Computed values

Q: What does PBEsol give for In2SnTeO8 in Cmmm (at 6 GPa)?
A: The volume per atom is 12.0 Å^3/atom.

Task: estimate the r2SCAN+D3(BJ) result for Sc4NSe3 in Cmmm.
Answer: volume per atom 17.7 Å^3/atom

Q: What does HSE06 give for Nb3Mo in P4/mmm?
A: The volume per atom is 17.1 Å^3/atom.

Q: What does r2SCAN+D3(BJ)-ATM give for ZnS in P3m1 (-1% biaxial strain in the (10-10) plane)?
A: The volume per atom is 19.1 Å^3/atom.
As measured, unstrained ZnS (10-layer polytype, P63mc) has a volume of 19.76 Å³/atom (diffraction).

Task: estimate the r2SCAN result for GaAsO4 in C222_1.
Answer: volume per atom 14.8 Å^3/atom
When GaAsO4 (P3121) is measured, the volume is 13.61 Å³/atom (173 K, diffraction).

Task: estimate the r2SCAN result for Ga2In3As3Sb2 in Imm2.
Answer: volume per atom 28.6 Å^3/atom

Q: What does HSE06 give for Mg5CdPt4Au2 in I4/mmm?
A: The volume per atom is 16.5 Å^3/atom.

Q: What does HSE06 give for CsVTe2 in C2/c?
A: The volume per atom is 42.6 Å^3/atom.